revPBE predicts that orthorhombic PdNi6 (Immm) (+0.8% isotropic strain within the (010) plane) has a density of states within about 0.2 eV of the Fermi level of 1.599 states/eV per atom, a spin polarisation near the Fermi level of -80.93 % and a largest spin moment on one atom of 0.691 μB.

DFT (PBE) gives trigonal Rb2PtC2 (P-3m1) a calculated smallest direct gap of 1.098 eV.

DFT (PBE) gives tetragonal Li4MoO4 (I4/m) a formation energy of -1.93 eV/atom.

Experimentally, Si0.5Ge0.5 (diamond-type random alloy, Fd-3m) has a highest zone-centre phonon of 490 cm⁻¹ (film, 300 K, Raman scattering). Tersoff (force field) predicts that rhombohedral ordered Si0.5Ge0.5 (R-3m) ([11-20] axis strained by +2%, remaining dimensions unchanged) (remark: without LO-TO splitting) has a highest zone-center phonon frequency of 494 cm-1.